DFT results

1. B2 Ba1 Hf1 O6 in R-3: DFT-r2SCAN a 5.161 Å, lattice parameter c 16.82 Å, calculated density 5.565 g/cm^3, mean nearest-neighbor separation 1.585 Å
2. orthorhombic divanadium pentoxide in Pmmn, under +0.75% shear between [010] and [001]: revPBE0 calculated minimum direct band gap 4.351 eV; vs experimental value: unstrained V2O5 (Pmmn): smallest direct gap = 2.3 eV (powder, diffuse reflectance)
3. Bi1 N2 U2 in I4/mmm: DFT-HSE06 calculated band-gap energy 0.0 eV
4. BiI in Pm-3m: LDA (VWN) (remark: doubtful: it includes the strain energy of another functional's geometry) ΔE relative to C2/m 441.9 meV per atom